We ran r2SCAN on SrLa12Sn2TcO24 (P1) and found that its heat of formation is -3.25 eV/atom. When cubic Ni<sub>3</sub>O<sub>6</sub>Te (Ia-3, no. 206) is calculated with r2SCAN+U, the max. atomic moment is 1.69 μB, the magnetisation μ<sub>0M</sub> is 0.00 T and the E(lowest non-FM order) − E(FM) is -4 meV per magnetic atom. Experimentally, Ni3O6Te (R3) has an ordered moment of 2.03 μB (for Ni, neutron powder diffraction). When the (310) surface of Co5SiB2 (I4/mcm) is calculated with r2SCAN, the electron work function is 4.76 eV. We ran r2SCAN on rhombohedral Li<sub>2</sub>Mo<sub>2</sub>O<sub>8</sub>Zn (R3, no. 146) and found that its modulus of rigidity (G) is 13 GPa and its Young's modulus (Y) is 32 GPa. When tetragonal Li<sub>2</sub>O<sub>4</sub>Po (P4<sub>1</sub>22, no. 91) is calculated with r2SCAN, the modulus of rigidity (G) is 38 GPa and the Young's modulus (Y) is 96 GPa. When orthorhombic InNa<sub>5</sub>O<sub>4</sub> (Pmmn, no. 59) is calculated with HSE06, the computed band gap is 3.30 eV. When cubic N<sub>27</sub>Zr<sub>26</sub> (Fm-3m, no. 225) is calculated with LDA, the net spin moment is 0.00 μ_B/atom. When an interstitial hydrogen atom (H<sub>i</sub>) in rhombohedral AsDyOZn (R-3m, no. 166) is calculated with a hydrogen-like model (on r2SCAN's band mass) (remark: a hydrogen-like estimate; 4f levels left out), the acceptor energy level E<sub>A</sub> measured from the top of the valence band is 0.02 eV and the min(E<sub>T</sub> − E<sub>V</sub>, E<sub>C</sub> − E<sub>T</sub>) for the deepest defect level is 0.02 eV.